Calculated properties

| crystal | symmetry | case | method | remark | result | experimental value |
|---|---|---|---|---|---|---|
| V5Co | Cmmm | isolated Zn solute atom | r²SCAN | - | ΔH_sol(Zn) 0.09 eV; zinc solution energy E_sol at saturation 0.28 eV; ΔV_rel(Zn) 4.3 Å3 | - |
| ordered Zn2Zr0.125Ti0.875O4 | C2/m | (22-1) face | r²SCAN | - | γ_surf 1.03 J m-2 | - |
| HoMn6Sn4Ge2 | P6/mmm | (0001) face | RPBE | - | RPBE Ead(CO) -1.10 eV; RPBE Ead(COOH) 0.07 eV; RPBE adsorption energy difference (CO minus COOH) -1.17 eV | - |
| CaAl2O4 | P21/m | (010) surface | the study of adsorption in HSE06 (starting from r2SCAN's structures) | - | F adsorption energy (HSE06) 1.27 eV | - |
| Eu3InO | Pm-3m | - | r²SCAN | - | incompressibility 50 GPa | - |
| Sc4CS2 | R-3m | - | r2SCAN+rVV10 | - | D_calc 3.49 g/cm3; energy above the convex hull of competing phases 68 meV per atom; cohesive energy 5.87 eV atom⁻¹; DOS at EF 0.23 per eV per atom | - |
| hexagonal lanthana | P-3m1 | - | HSE | - | calculated energy gap 5.29 eV | band gap 5.4 eV (single crystal, optical absorption edge) |
| DyMnGe | Pnma | - | r²SCAN | 4f moments left out | site magnetic moment (max.) 3.78 μB; magnetic polarization J 0.00 T; modulus of the electron spin polarization P(EF) 0.00 %; energy advantage of parallel spin alignment over the best alternative arrangement -80 meV per magnetic atom | - |
| Cs2PbO2 | P-1 | Cu_Pb defect | r2SCAN+rVV10, against HSE06's band edges | - | position of the defect's donor level below E_CBM 2.54 eV; energy of the defect's acceptor level (E_VBM = 0) 1.26 eV; distance of the deepest charge transition level from the closer band edge 1.26 eV | - |
| La2Zr2O7 (lanthanum zirconate) | Fd-3m | - | r2SCAN+rVV10 | - | D_calc 6.06 g/cm3; energy above the convex hull of competing phases -59 meV per atom; cohesive energy 7.52 eV atom⁻¹ | density 6.0941 g/cm³ (pyrochlore, ceramic, theoretical density from XRD cell, X-ray lattice parameter) |
| Mn3Al2Ge | C2/m | - | r²SCAN | - | average energy of a set of vacancies 1.11 eV | - |
| BaPbO3 (barium metaplumbate) | Imma | - | the study of doping limits (r2SCAN, against HSE06's band edges) | - | EC − EF at the n-type doping limit -2.13 eV; p-type Fermi level limit above Ev 1.10 eV | - |